r2SCAN+D3(BJ) run on ordered NbW0.5Mo0.5S4 (No. 6), Sb(Nb) defect (site 1 of 2), sublattice concentration 1/4 finished: D(E) averaged from about 0.4 eV below to about 0.4 eV above E_F = 0.338 states/eV per atom
r2SCAN run on Ca2Ga5Al3 (P-4m2), neutral Ga-on-Al antisite (5-fold site), 30-atom cell finished: average outward displacement of the defect's nearest neighbors = -0.029 angstrom, largest atomic shift in the host crystal = 0.063 angstrom
HSE06+D3(BJ) run on Mo3Ta2S10 (No. 8) finished: D(E) averaged from about 0.4 eV below to about 0.4 eV above E_F = 0.226 states/eV per atom
HSE06 run on WTaSi4 (No. 12), B(i)⁰ defect, 36-atom simulation cell finished: D(E) averaged from about 0.4 eV below to about 0.4 eV above E_F = 0.166 states/eV per atom
HSE06+D3 run on InBiSb2Se6 (No. 8), two-dimensional structure, 1L nanosheet finished: computed minimum direct energy gap = 1.642 eV, harmonic mean of the directional hole effective masses = 0.769 m_0
PBEsol run on NbZrHf6N8 (No. 156) finished: heat of formation = -1.86 eV atom⁻¹
HSE06+D3(BJ) run on Sb4S3Te3 (P2/m), sheet, 3 layers finished: ionization energy = 5.03 eV
r2SCAN run on Ta2SrO6 (No. 12), (010)-oriented surface, slab thickness = 7.7 Å finished: conduction band minimum below the vacuum level = 2.37 eV
PBEsol run on CuLaBaS2Se (No. 63), Cu(S)⁰ defect, relative to the pure elements, supercell of 36 atoms finished: formation enthalpy = 4.89 eV
N12 run on Ni2La2O5 (No. 15) finished: magnetic moment per atom = 0.18 μB per atom
mBEEF run on Au4Pd3TiSc (No. 8) (remark: doubtful: it includes the strain energy of another functional's geometry) finished: formation energy referenced to the C2/m phases of Sc2Pd3Au4 and Ti2Pd3Au4 = 3.722 meV/atom
LDA run on Ga5NiSc6 (No. 65), (010)-oriented surface, slab thickness = 13.9 Å finished: D(E) averaged from about 0.2 eV below to about 0.2 eV above E_F = 0.688 states/eV per atom
r2SCAN+D3(BJ) run on In4Sb3Se (No. 121), In(Se)⁰ defect, 32-atom simulation cell finished: D(E) averaged from about 0.4 eV below to about 0.4 eV above E_F = 0.158 states/eV per atom
MS1 run on CuF3, Br(F) defect in a sheet, sublattice concentration 1/24 (remark: doubtful) finished: conduction band minimum below the vacuum level = 8.20 eV
HSE06 run on CdLi2GeS4 (No. 42) finished: computed bandgap energy = 3.43 eV [observed: CdLi2GeS4 (Pmn21): band gap 3.15 eV]
r2SCAN run on PtMo12Ge3 (No. 47), Sn(Ge) defect (site 2 of 2), sublattice concentration 1/6 finished: length of lattice vector a = 4.964 angstrom, b = 4.973 angstrom, cell parameter along the c axis = 9.940 angstrom, avg. dopant–NN distance (12 neighbors) = 2.822 angstrom, change in cell volume per atom = 1.210 %
PBEsol+D3 run on BiBr3 (No. 148) (remark: doubtful: it includes the strain energy of another functional's geometry) finished: heat of formation = -0.98 eV atom⁻¹ [observed: BiBr3 (P21/c): formation enthalpy -276 kJ/mol (at 298 K)]
HSE12s run on KNO2 (No. 14), (001)-oriented surface, slab thickness = 13.4 Å finished: computed bandgap energy = 4.86 eV
HSE06 run on WNiP (P-62m) finished: D(E) averaged from about 0.4 eV below to about 0.4 eV above E_F = 0.438 states/eV per atom
r2SCAN run on Ga40Mo8Ge (No. 148), V(Ga)⁰ defect (site 1 of 8), relative to the pure elements, supercell of 49 atoms (remark: doubtful) finished: formation enthalpy = 0.58 eV
HSE06 run on RuFeK2O6 (No. 160) finished: magnetic moment per atom = 0.20 μB per atom
r2SCAN run on In5NAs3Sb (Cm) finished: heat of formation = -0.20 eV atom⁻¹
rVV10 run on SbS2 (C2/m), sheet, 1 layer finished: computed bandgap energy = 1.37 eV
PET-OMat-S (machine-learned potential) run on Ti2NbCo3 (Imma) finished: wavenumber of the lowest-lying optical phonon at the Brillouin zone centre (negative if imaginary) = -63.09 cm^-1
PBEsol run on Ga3Cu3Se2Te4 (No. 9), Te(Se)⁰ defect (site 2 of 2), relative to the pure elements, supercell of 24 atoms finished: formation enthalpy = 0.41 eV
HSE06 run on MgSc2Au4In (R-3m), (11-20) surface, 4.7 Å film (remark: doubtful: it includes the strain energy of another functional's geometry) finished: surface energy per unit area = 1.03 J m-2
TM run on AlFe2Si (No. 221), Si(Al)⁰ defect (8-fold site), 32-atom simulation cell finished: D(E) averaged from about 0.4 eV below to about 0.4 eV above E_F = 0.788 states/eV per atom
PET-OMat-S (machine-learned potential) run on Cu3Au-type SnNi3, Co(Ni) defect, sublattice concentration 1/24 finished: substitution energy = 0.49 eV
r2SCAN run on NiRu5 (No. 155), (10-10)-oriented surface, slab thickness = 5.3 Å finished: surface energy per unit area = 3.32 J m-2
r2SCAN+rVV10 run on CrTa5 (No. 65), (010)-oriented surface, slab thickness = 13.6 Å finished: D(E) averaged from about 0.2 eV below to about 0.2 eV above E_F = 1.183 states/eV per atom
r2SCAN+rVV10 run on fergusonite NbYO4, Ag(Nb) defect, sublattice concentration 1/4 finished: substitution energy = 13.32 eV
PBEsol run on RhTi2N (No. 166), (11-20)-oriented surface, slab thickness = 4.4 Å finished: D(E) averaged from about 0.2 eV below to about 0.2 eV above E_F = 1.001 states/eV per atom